Computed values

Within r2SCAN meta-GGA, NiLi3NCl (Imm2) is found to have an enthalpy of formation of -0.92 eV/atom. RbH (P63/mmc) was studied in G₀W₀@r2SCAN, where its smallest direct quasiparticle gap from G0W0 on top of r2SCAN equals 5.88 eV and its lowest direct bandgap relative to the fundamental bandgap (one-shot GW from r2SCAN) equals 0.18 eV. In the lab, RbH (Fm-3m) shows a band gap of 4.91 eV (powder, optical transmission). Within linear response in PBEsol, Cu2Ca (Imma) is found to have an electron-phonon coupling constant of 0.19. CuInGe2P4 (I-4) was studied in r2SCAN meta-GGA, where its calculated band gap E_g equals 0.98 eV. Within r2SCAN+rVV10, AuAg3S2 (C2/m) is found to have an enthalpy of formation of -0.07 eV/atom. Within PBEsol, harmonic, NaInS2 (I-42d) is found to have a lowest zone-centre optic phonon wavenumber calculated with PBEsol (negative when imaginary) of 79 cm^-1, a highest Γ-point phonon frequency without LO-TO splitting (PBEsol) of 326 cm^-1, a PBEsol-calculated frequency of the lowest-lying cell-doubling phonon (negative for an unstable mode) of 26 cm^-1, a largest imaginary phonon frequency from PBEsol (shown as negative, 0 if none) of 0 cm^-1, a maximum lattice vibrational frequency at the PBEsol level of 353 cm^-1 and a mean vibrational frequency calculated with the PBEsol functional of 178 cm^-1. When NaInS2 (rhombohedral layered, R-3m) is measured, the highest zone-centre phonon is 293 cm⁻¹ (film, 300 K, Raman). Cs3NbF8 (I-42m) was studied in r2SCAN meta-GGA, where its static dielectric constant equals 8.2. Within optB86b-vdW, ScMgAgBr6 (P312) is found to have a net magnetic moment μ of 0.00 Bohr magnetons per atom. Rb2GeTe2Se (C2/m) was studied in r2SCAN+rVV10, where its mass density equals 4.15 g/cc, its energy relative to the most stable decomposition products equals 15 meV/atom and its E_coh equals 3.08 eV/atom. Si3O4NF (Cm) was studied in r2SCAN meta-GGA, where its mass density equals 2.55 g/cc, its energy relative to the most stable decomposition products equals 20 meV/atom and its E_coh equals 6.17 eV/atom. Within isotropic Eliashberg theory in PBEsol, In2MgLu (Cmcm) is found to have a superconducting critical temperature T_c from the isotropic Eliashberg equations of 0.0 K. Within r2SCAN+U, KCoO2 (R-3m) is found to have a calculated band gap E_g of 2.73 eV. AlGaPt2Nb2 (P-4m2) was studied in HSE06 hybrid DFT (remark: without LO-TO splitting), where its highest optical phonon frequency at Γ equals 327 cm^-1. Li5H4F (R3m) was studied in r2SCAN meta-GGA, where its mass density equals 0.97 g/cc, its energy relative to the most stable decomposition products equals 41 meV/atom and its E_coh equals 2.78 eV/atom. CrB-type VB was studied in r2SCAN meta-GGA, where its calculated band gap E_g equals 0.00 eV. In the lab, it shows a band gap of 0 eV (metallic, no gap). Within HSE06 hybrid DFT, K2NaInP2 (Ibam) is found to have a calculated minimum direct band gap of 1.90 eV. KBrF2 (R-3m) was studied in HSE06 hybrid DFT, where its calculated band gap E_g equals 4.38 eV. Within r2SCAN meta-GGA, ThP2 (Pnma) is found to have an enthalpy of formation of -1.24 eV/atom. AlB2-type ZrB2 (P6/mmm) was studied in r2SCAN meta-GGA, where its constant-volume dP/dT at 300 K calculated with the r2SCAN functional equals 3.58 MPa/K. Ca3Al2Si4 (P-62m) was studied in r2SCAN meta-GGA, where its enthalpy of formation equals -0.41 eV/atom. Within r2SCAN meta-GGA, KNaSe3 (Cmc21) is found to have a mass density of 3.54 g/cc and an E_coh of 2.75 eV/atom. Al2InLu (P4/mmm) was studied in r2SCAN meta-GGA, where its mass density equals 7.21 g/cc, its E_coh equals 3.86 eV/atom and its total DOS at the Fermi energy equals 0.325 per eV per atom. Within DD-r2SCANH with spin-orbit coupling, K2AgP (Cmcm) is found to have a difference between the lowest direct and fundamental band gaps (E_dir − E_g) in DD-r2SCANH of 0.10 eV. CaB4O7 (R-3) was studied in r2SCAN+rVV10, where its average volume per atom equals 10.1 Å³/atom. stannite CdCu2SiTe4 (I-42m) (temperature: 600, doping: 20) was studied in a relaxation time of 10 fs in r2SCAN, where its power factor S²σ at optimal electron doping at 600 K for a relaxation time of 10 fs equals 14.2 μW/(cm K²) and its maximum p-type power factor at 600 K (τ = 10 fs) equals 40.7 μW/(cm K²). VNbSrO6 (Cm) was studied in HSE06 hybrid DFT, where its calculated minimum direct band gap equals 4.07 eV. AlTh (Cmcm) was studied in r2SCAN+rVV10 (remark: the magnetic order is undecided), where its maximum local magnetic moment equals 0.15 Bohr magnetons, its volume magnetization μ_0M equals 0.10 T, its magnitude of the spin polarisation P at the Fermi energy equals 20 % and its energy of the lowest non-ferromagnetic order relative to the ferromagnetic state equals 7 meV per magnetic atom. Ru2Ca (Fd-3m) was studied in r2SCAN meta-GGA, where its calculated band gap E_g equals 0.00 eV. Ca2TaNbN4 (R-3m) was studied in r2SCAN+rVV10, where its width of the transparency window above the lowest plasmon equals 0.00 eV, its width of the photon-energy interval showing hyperbolic behaviour equals 0.38 eV, its chroma C* equals 16, its L* equals 59, its a* equals -16 and its CIELAB b* equals -2. In2ZrBr6 (Fm-3m) was studied in r2SCAN meta-GGA, where its net magnetic moment μ equals 0.00 Bohr magnetons per atom. SnYbAs (P4/nmm) was studied in DFT (PBEsol), where its mass density equals 8.14 g/cc and its total DOS at the Fermi energy equals 0.65 per eV per atom. KBeB3N4 (P1) was studied in r2SCAN meta-GGA, where its net magnetic moment μ equals 0.00 Bohr magnetons per atom.